Calculated properties

Compound & Symmetry & System & Functional & Remark & Result & experiment \\
\hline
TaMoVCrC2 & P4mm & -2% axial strain in the [110] direction & PBEsol+DMFT & - & long-time d-shell moment in the paramagnet (maximum over sites) 0.231 μB; largest instantaneous d-shell moment m_inst 1.921 μB; quasiparticle mass enhancement 1/Z 1.175 & - \\
NbPt2 & Immm & - & SOGGA11 & - & cell volume per atom 15.7 Å³/atom & volume = 15.60 Å³/atom (diffraction) \\
NaCaYF6 & P3 & - & DFT-PBEsol & - & shear modulus (VRH average) 45.62 GPa; Young's modulus (Voigt–Reuss–Hill average) 116.1 GPa; elastic tensor component C11 140.2 GPa; elastic tensor component C12 52.38 GPa; elastic tensor component C13 57.11 GPa & - \\
K2HgSnSe4 & I-42m & external pressure of 2 GPa & LC-ωPBE & - & theoretical band gap 7.10 eV & K2HgSnSe4 (tetragonal) at ambient pressure: band gap = 2.01 eV \\
Cs3TeO4H & P-43m & - & AM05 & without LO-TO splitting & highest-frequency Γ mode without LO–TO splitting 758 cm-1 & - \\
Au2ZnSiSe2Te2 & C2 & - & AM05 & doubtful & CBM effective mass 0.39 m₀ & - \\
Y2ZrN3 & P-3m1 & external pressure of 4 GPa & HSE12s & - & theoretical band gap 0.00 eV & - \\
Cr4In & I4/m & - & DFT (LDA) & - & minimum optical phonon frequency ω_min at the Γ point (imaginary modes negative) 165.0 cm-1 & - \\
In3Al2P4Sb & R3m & - & DFT-PBEsol & - & reciprocal of the direction-averaged inverse hole effective mass 0.213 m₀; shear modulus (VRH average) 33.48 GPa; Young's modulus (Voigt–Reuss–Hill average) 86.01 GPa; elastic tensor component C11 117.2 GPa; elastic tensor component C12 43.77 GPa & - \\
Mg2GeO4 & Imma & lattice fixed to that of Mg2ZrO4 & DFT-HSE06 & - & theoretical direct band gap 4.036 eV & Mg2GeO4 (spinel, Fd-3m): optical gap = 5.1 eV (film, spectroscopic ellipsometry) \\
NbWSSe3 & P3m1 & (0001) in-plane biaxial strain of +0.8% & HSE06+D3(BJ) & - & cell volume per atom 19.3 Å³/atom & - \\
Ga2Al3As5 & Cm & external pressure of 1 GPa & DFT (LDA) & - & cell volume per atom 22.0 Å³/atom & - \\
K2TlVSe4 & I-42m & external pressure of 1.5 GPa & DFT-PBEsol & - & minimum optical phonon frequency ω_min at the Γ point (imaginary modes negative) 43.98 cm-1 & - \\
Y2Pt2Sn & Immm & - & AM05 & - & electronic DOS in a window of about ±0.2 eV centered on the Fermi energy 0.646 states/eV per atom & - \\
YZrIr2Al & I-4m2 & +1.2% axial strain in the [001] direction & DFT-HSE06 & - & theoretical band gap 0.00 eV & - \\
Li3SbS3Te & R3m & - & SevenNet-0 (machine-learned potential) & - & elastic tensor component C44 5.78 GPa; Poisson's ratio νH in the Hill approximation 0.309; longitudinal wave speed cL in a polycrystal 2.562 km/s; speed of sound (shear waves, polycrystal) 1.347 km/s; Debye temperature from elastic constants 139.8 K & - \\